First-principles data

With DFT-r2SCAN, we obtain for tetragonal tungsten monoboride an atomic volume of 10 Å^3/atom. As measured, it has a volume of 10.27 Å³/atom (diffraction).

Calculations on Mn3Hg3S4Te2 (P3m1) with DFT-PBEsol yield an atomic volume of 26 Å^3/atom.

Calculations on trigonal Sc6AsN5 (P31m) (-0.5% biaxial strain in the (0001) plane) with DFT-PBEsol yield an atomic volume of 15 Å^3/atom.

With DFT-r2SCAN, we obtain for trigonal FrCu3S2 (P-3m1) an atomic volume of 28 Å^3/atom.

With DFT-PBEsol, we obtain for monoclinic Ni3Cu7 (C2/m) an atomic volume of 11 Å^3/atom.

Calculations on Ni3AgSn2Sb (Cm) (at 4 GPa) with SevenNet-l3i5 (machine-learned potential) yield an atomic volume of 17 Å^3/atom.

With DFT (LDA), we obtain for orthorhombic SnGe3S4 (Pmmm) (at 1.5 GPa) an atomic volume of 19 Å^3/atom.

Calculations on Zr4TiSe5 (C2/m) with DFT-r2SCAN yield an atomic volume of 21 Å^3/atom.

Calculations on Ta2MoCrN4 (P-6m2) with DFT-HSE06 yield an atomic volume of 10 Å^3/atom.

With DFT-PBEsol, we obtain for Hf4CoP (P4/mcc) (-2.25% uniaxial strain along [001]) an atomic volume of 17 Å^3/atom.

Calculations on cubic CsKUBr6 (F-43m) with PET-OMat-S (machine-learned potential) yield an atomic volume of 40 Å^3/atom.

With DFT-PBEsol, we obtain for Fe2Se3 (R-3) an atomic volume of 16 Å^3/atom.

Calculations on tetragonal CoAu7 (I4/mmm) with DFT-HSE06 yield an atomic volume of 17 Å^3/atom.

Calculations on CuAl2-type iron digermanide (+3% uniaxial strain along [100]) with DFT-r2SCAN yield an atomic volume of 15 Å^3/atom.

With DFT-PBEsol, we obtain for tetragonal CdCu4O5 (I4/mmm) an atomic volume of 10 Å^3/atom.

Calculations on rhombohedral Fe3Sn2 (R-3m) (at 4.5 GPa) with SevenNet-l3i5 (machine-learned potential) yield an atomic volume of 16 Å^3/atom.

Calculations on trigonal thallium nitrite (P3_121) (+2.4% biaxial strain in the (0001) plane) with SG4 yield an atomic volume of 17 Å^3/atom.

With MACE-MPA-0+D3(BJ) (machine-learned potential), we obtain for orthorhombic C4H10N2O4 (P2_12_12_1) an atomic volume of 8 Å^3/atom. Experimentally, C4H10N2O4 (P212121) has a volume of 8.11 Å³/atom (diffraction).

With PET-OMAD-S (machine-learned potential), we obtain for monoclinic Ga2Al3BAs6 (Cm) (+1.2% biaxial strain in the (010) plane) an atomic volume of 22 Å^3/atom.

Calculations on orthorhombic Au2SnBi (Amm2) with DFT-PBEsol yield an atomic volume of 24 Å^3/atom.

Calculations on trigonal BaMgAg2P2O8 (P-3) with DFT-r2SCAN yield an atomic volume of 13 Å^3/atom.

Calculations on monoclinic TiZn2Al5 (C2/m) (-2% biaxial strain in the (010) plane) with DFT-PBEsol yield an atomic volume of 15 Å^3/atom.

With DFT-PBEsol, we obtain for rhombohedral Sc2CoCrO6 (R-3) an atomic volume of 10 Å^3/atom.

Calculations on tetragonal Pt3HgIn2 (P4/mmm) (+1.5% biaxial strain in the (001) plane) with DFT-r2SCAN yield an atomic volume of 18 Å^3/atom.

With rev-vdW-DF2, we obtain for tetragonal sulfur (P4_2/mnm) (at 4 GPa) an atomic volume of 20 Å^3/atom. Experimentally, S (Fddd) at ambient pressure has a volume of 25.52 Å³/atom (diffraction).

Calculations on TiVS2 (P-3m1) with DFT-r2SCAN yield an atomic volume of 14 Å^3/atom.

With Stillinger-Weber (force field), we obtain for monoclinic Cd3Zn2Te4Se (Cm) (at 6 GPa) an atomic volume of 27 Å^3/atom.

With DFT-PBEsol, we obtain for monoclinic MoWPt4 (C2/m) an atomic volume of 15 Å^3/atom.

With r2SCAN+rVV10, we obtain for monoclinic iron disilicide (C2/m) an atomic volume of 12 Å^3/atom. Experimentally, FeSi2 (P4/mmm) has a volume of 12.88 Å³/atom (diffraction).

With MACE-MPA-0 (machine-learned potential), we obtain for cubic Mg2NiCu (Fm-3m) an atomic volume of 15 Å^3/atom.

With DFT-PBEsol, we obtain for tetragonal In3Sb2As (I4/mmm) (-0.8% uniaxial strain along [110]) an atomic volume of 26 Å^3/atom.

With DFT (LDA), we obtain for cubic YAgCuZn (F-43m) an atomic volume of 17 Å^3/atom.